Task: estimate the HSE result for Na3TaSe2Po2 [Fmm2, no. 42].
Answer: calculated minimum direct band gap 1.331 eV

Q: What does HSE give for Ba2CaB2Se4S2 [P-1, no. 2]?
A: The calculated minimum direct band gap is 2.727 eV.

Task: estimate the r²SCAN+D3(BJ)-ATM result for zinc gallate [Cmcm, no. 63].
Answer: calculated minimum direct band gap 2.817 eV

Task: estimate the PBEsol+D3(BJ) result for Cs2K2Mg4SbAs3 [I4mm, no. 107] (-1.5% biaxial strain in the (001) plane).
Answer: calculated minimum direct band gap 1.323 eV

Task: estimate the SCAN0 result for La3YS6 [P3m1, no. 156].
Answer: calculated minimum direct band gap 4.077 eV

Task: estimate the DFT-LDA result for ZnGeO3 [Amm2].
Answer: calculated minimum direct band gap 1.386 eV

Task: estimate the HSE result for ordered Mg0.25Zn0.75O [Cmmm, no. 65] (-2.4% uniaxial strain along [100], other dimensions held).
Answer: calculated minimum direct band gap 3.318 eV
Experiment gives Mg0.25Zn0.75O (alloy, P63mc) a band gap of 3.83 eV (film, optical absorption).

Q: What does HISS+SOC give for Ba2SrHf2O7 [I4/mmm, no. 139]?
A: The calculated minimum direct band gap is 5.954 eV.

Q: What does GAM give for barium disulfide [Immm, no. 71]?
A: The calculated minimum direct band gap is 1.716 eV.

Q: What does AM05 give for Ga3Al2P4As [R3m, no. 160]?
A: The calculated minimum direct band gap is 1.560 eV.

Q: What does GGA-PBEsol give for Cs2AlH5 [P4/mmm, no. 123]?
A: The calculated minimum direct band gap is 2.764 eV.

Task: estimate the rMGGAC result for CuAu-ordered copper indium sulfide.
Answer: calculated minimum direct band gap 0.622 eV
In the lab, CuInS2 (I-42d) shows a band gap of 1.5 eV (optical absorption and thermoreflectance).

Q: What does TASK give for rubidium niobate [P4mm, no. 99] (on the lattice of KNbO3)?
A: The calculated minimum direct band gap is 3.218 eV.

Task: estimate the LC-ωPBE result for B3N2P [C222, no. 21] (at 3 GPa).
Answer: calculated minimum direct band gap 7.490 eV

Q: What does GW (G₀W₀@PBEsol) give for tin sesquioxide [C2/m, no. 12]?
A: The calculated minimum direct band gap is 2.969 eV.

Task: estimate the HISS result for Ga5PAs3Sb [R3m, no. 160] (+2.25% uniaxial strain along [11-20], other dimensions held).
Answer: calculated minimum direct band gap 0.754 eV, strain energy per atom 5.562 meV atom⁻¹ and uniaxial tensile stress (negative in compression) 3.337 GPa

Task: estimate the DD-RSH-CAM result for Be2SnGeP4 [I-4, no. 82] (-1.5% biaxial strain in the (001) plane).
Answer: calculated minimum direct band gap 1.824 eV

Q: What does rev-vdW-DF2 give for YAgO2 [P2/m, no. 10]?
A: The calculated minimum direct band gap is 1.432 eV.

Q: What does GGA-PBEsol give for titanium dioxide [Pmn21, no. 31] (on the lattice of HfO2)?
A: The calculated minimum direct band gap is 2.048 eV.
Experiment gives unstrained TiO2 (anatase, I41/amd) a smallest direct gap of 3.98 eV (experiment quoted from earlier work).

Task: estimate the evGW@r²SCAN result for Rb2NaLiSe2 [P-4m2] (on the lattice of Cs2NaLiSe2).
Answer: calculated minimum direct band gap 4.325 eV

Task: estimate the SOGGA result for RbHgInF6 [P312, no. 149] (on the lattice of RbHgScF6).
Answer: calculated minimum direct band gap 3.013 eV

Task: estimate the r²SCAN+D4 result for nitrogen dioxide [P-1, no. 2] (at 4 GPa).
Answer: calculated minimum direct band gap 2.483 eV

Q: What does HSE06@PBE give for ordered Ga0.25Al0.75Sb [I-42m, no. 121]?
A: The calculated minimum direct band gap is 1.597 eV.

Task: estimate the HSE result for K2RbNbO4 [I-4].
Answer: calculated minimum direct band gap 5.078 eV

Q: What does GGA-PBEsol give for CsK2As [Fm-3m]?
A: The calculated minimum direct band gap is 0.935 eV.

Q: What does HSE give for PbSnSSe [R3m, no. 160] (+2.4% biaxial strain in the (0001) plane) (remark: doubtful: the cells may differ in a second way, such as a distortion that only some of them made, so their differences needn't come from the stated change)?
A: The calculated minimum direct band gap is 0.386 eV.

Task: estimate the DD-PBE0 result for Li5PS [P4/mmm].
Answer: calculated minimum direct band gap 3.219 eV

Q: What does HSE give for Ba2Ga2TaNbO10 [P-1, no. 2]?
A: The calculated minimum direct band gap is 4.783 eV.

Task: estimate the GGA-PBEsol result for GaAlN2 [P4/mmm] (+2% biaxial strain in the (100) plane).
Answer: calculated minimum direct band gap 1.806 eV

Q: What does HSE give for Ra2ZrSnO6 [Fm-3m, no. 225] (-1% biaxial strain in the (001) plane)?
A: The calculated minimum direct band gap is 5.673 eV.

Task: estimate the M08-HX result for Al3As2Sb [Imm2, no. 44] (+4.5% biaxial strain in the (010) plane).
Answer: calculated minimum direct band gap 3.704 eV

Q: What does mBEEF give for ordered MgS0.5Te0.5 [R3m, no. 160]?
A: The calculated minimum direct band gap is 2.470 eV.